DFT results

Crystal  Space group  System  Method  Calculated direct gap Eg,dir [eV]  lab value
SnGeS2Se2  Pm  +2.4% uniaxial strain along [001]  B3LYP  1.540  -
indium(III) phosphide  -  -1% biaxial strain in the (001) plane  HSE06@PBE  1.101  unstrained InP (F-43m): band gap = 1.35 eV (300 K)
zinc-blende AlAs  F-43m  +0.75% biaxial strain in the (001) plane  HSE06@PBE  2.657  unstrained AlAs (F-43m): smallest direct gap = 3.02 eV (300 K)
ordered PbS0.5Se0.5  Pmmn  at 1.5 GPa  DFT-HSE06  0.774  PbS0.5Se0.5 (alloy, Fm-3m) at ambient pressure: band gap = 0.33 eV (300 K)
Mg3ZnO4  Pmmm  -3% uniaxial strain along [100], other dimensions held  WC  3.591  -
KNbSe3  R3m  -  PBE0@PBE  2.339  -
Pb2ZrTiO6  I4/m  +1% biaxial strain in the (110) plane  DFT-PBEsol  2.165  -
InSc3N4  Pmm2  -  PBEsol0  3.002  -
SrCaZr2O6  Imm2  at 15 GPa  DFT (LDA)  3.768  -
RuFeS4  P2/m  +1% biaxial strain in the (010) plane  DFT-HSE06  2.289  -
InAlAsSb  Pmm2  +2.4% uniaxial strain along [001]  DFT-HSE06  0.645  -
ScSbSeTe2  -  sheet, +1% uniaxial strain along a shortest lattice vector  GLLB-SC  1.403  -
Pb2TiSnO6  Pmm2  -  DFT-PBEsol  2.143  -
defect chalcopyrite cadmium thiogallate  I-4  -  HSE06@PBE  3.174  smallest direct gap = 3.25 eV (thiogallate, 300 K, forbidden transition, optical)
MgLa2O4  I4/mmm  -  LAK  3.159  -
ZnTe  F-43m  -  SCAN  1.617  band gap = 2.39 eV (2 K)